## trigonal rubidium cadmium indium bromide (RbCdInBr6) in P312, #149, on the lattice of RbCdInCl6
PBEsol0+SOC results
calculated band gap: 4.42 eV

## cubic intermetallic Mg3Ga in Pm-3m, #221
PET-OMAD-S (machine-learned potential) results
volume: 20.0 Å³ per atom

## hexagonal lead sulfide (PbS2) in P63mc, #186
HSE06+D3(BJ) results
volume: 22.7 Å³ per atom

## trigonal sodium calcium lanthanum fluoride (NaCaLaF6) in P3, #143, -3% biaxial strain in the (0001) plane
DFT-PBEsol results
calculated band gap: 6.84 eV

## hexagonal intermetallic Ta4Ti3 in P6/mmm, #191
MS1 results
volume: 17.5 Å³ per atom

## orthorhombic intermetallic Rh2CdPb3 in Fmmm, #69
DFT-HSE06 results
remark: without LO-TO splitting
highest zone-center phonon: 172 cm⁻¹

## trigonal Rb2TeO3 in P321, #150, -1.5% biaxial strain in the (0001) plane
DFT-HSE06 results
remark: without LO-TO splitting
highest zone-center phonon: 795 cm⁻¹

## hexagonal lanthanum zinc silicide (LaZnSi) in P-6m2, #187, +2% biaxial strain in the (0001) plane
DFT-HSE06 results
calculated band gap: 0.00 eV

## tetragonal MgMnNi4Au2N2 in I4/mmm, #139
DFT-r2SCAN results
remark: not the ground state
density: 10.40 g/cm³
mean distance to the nearest neighbour: 2.090 Å
lattice constant a: 5.408 Å
lattice constant c: 8.034 Å
mean distance from Mg to its 2 nearest neighbours: 2.107 Å
mean distance from Mn to its 2 nearest neighbours: 1.910 Å

## rhombohedral platinum sulfide (Pt3S2) in R32, #155
DFT (LDA) results
volume: 16.4 Å³ per atom

## monoclinic In2BiSbTe4 in P2/m, #10
PET-OMAD-S (machine-learned potential) results
formation energy: -0.20 eV per atom

## Zr6CuAg in Pm-3
r²SCAN+SOC results
calculated band gap: 0.00 eV

## MgSO4 in I-4, +1% uniaxial strain along [001]
B1WC results
calculated smallest direct gap: 7.424 eV
energy relative to the unstrained cell: 0.013 meV/atom
uniaxial stress, positive in tension: 0.184 GPa

## cubic intermetallic MgNiAgIn in F-43m, #216
AM05 results
volume: 16.2 Å³ per atom

## MoPt2Cu in P4/mmm
DFT-PBEsol results
density of states within about 0.2 eV of the Fermi level: 0.518 states/eV per atom
mean Fermi velocity: 5.410 10⁵ m/s
shear modulus (Hill average): 122.5 GPa
Young's modulus (Hill average): 316.9 GPa
elastic constant C11: 466.3 GPa
elastic constant C12: 117.5 GPa

## orthorhombic In4GaAsSb4 in Imm2, #44, +1.2% biaxial strain in the (001) plane
PET-OMat-S (machine-learned potential) results
energy relative to the unstrained cell: 1.629 meV/atom
mean in-plane stress, positive in tension: 0.639 GPa

## orthorhombic intermetallic HfTaAl2 in Cmmm, #65
DFT-r2SCAN results
volume: 17.5 Å³ per atom

## tetragonal intermetallic Mg2YFe2 in I4/mmm, #139
PBEsol+DMFT results
largest lasting moment of a d shell in the paramagnet: 1.768 μB
largest instantaneous moment of a d shell: 2.271 μB
mass enhancement of the quasiparticles: 4.355

## rhombohedral molybdenum vanadium sulfide (MoV2S6) in R-3, #148
rVV10 results
lattice constant a: 5.604 Å
lattice constant c: 17.72 Å
density: 4.034 g/cm³
mean distance to the nearest neighbour: 2.383 Å
shortest distance from Mo to its first shell of neighbours: 2.434 Å
longest distance from Mo to its first shell of neighbours: 2.434 Å

## HYSe2 in R3m
DFT-r2SCAN results
density: 4.126 g/cm³
mean distance to the nearest neighbour: 2.384 Å
lattice constant a: 3.903 Å
mean distance from the H site to its 6 nearest neighbours: 2.817 Å

## ilmenite-type ZnSnO3 in R-3, #148
GW (G0W0 from r²SCAN) results
calculated band gap: 3.46 eV
lab value: optical gap 3.7 eV (at an unstated temperature, by optical absorption)

## trigonal ordered RuSi0.5Ge1.5 in P3m1, #156, on the lattice of Sn2SiGe3
DFT-PBEsol results
remark: doubtful: a control may not isolate what it is meant to, or may not be quite as described
resistivity times mean free path, ρλ (along c): 657.9 10⁻¹⁶ Ω m²

## orthorhombic intermetallic V2Fe in Cmcm, #63, on the lattice of Ti2Fe
DFT-r2SCAN results
remark: doubtful
magnetic moment: 0.13 μB per atom

## orthorhombic cesium lead bromide (CsPbBr3) in Cmcm, #63, +2.4% biaxial strain in the (010) plane
DFT-HSE06 results
calculated band gap: 3.41 eV

## orthorhombic tantalum niobium molybdenum phosphide (TaNbMo2P4) in Amm2, #38
DFT-PBEsol results
density of states within about 0.2 eV of the Fermi level: 0.448 states/eV per atom
shear modulus (Hill average): 134.9 GPa
Young's modulus (Hill average): 336.2 GPa
Poisson's ratio (Hill average): 0.246
longitudinal speed of sound in a polycrystal: 6.959 km/s
transverse speed of sound in a polycrystal: 4.041 km/s

## CaMg2P2O8 in P-3
DFT-PBEsol results
volume: 13.4 Å³ per atom

## orthorhombic intermetallic AlW2Ti in Imm2, #44
MACE-MPA-0 (machine-learned potential) results
highest zone-centre vibration of the computed cell: 303.2 cm⁻¹

## rhombohedral ordered W0.5Mo0.5O3 in R3m, #160, +1% uniaxial strain along [0001]
DFT-PBEsol results
volume: 14.0 Å³ per atom

## tetragonal MgZn4SSe4 in I-4m2, #119, +1% uniaxial strain along [001]
DFT (LDA) results
energy relative to the unstrained cell: 0.339 meV/atom
uniaxial stress, positive in tension: 0.491 GPa

## orthorhombic Hg4ZnSe2Te3 in Imm2, #44, +1.5% shear strain between [001] and [010]
Stillinger-Weber (force field) results
lowest optical phonon at the zone centre (negative if imaginary): 32.79 cm⁻¹

## orthorhombic intermetallic TaW3Mo4 in Pmmm, #47, +1.5% biaxial strain in the (100) plane
EAM (force field) results
volume: 16.4 Å³ per atom

## CuPt-ordered Ga0.5Al0.5As, +0.75% biaxial strain in the (0001) plane
DFT-r2SCAN results
volume: 23.1 Å³ per atom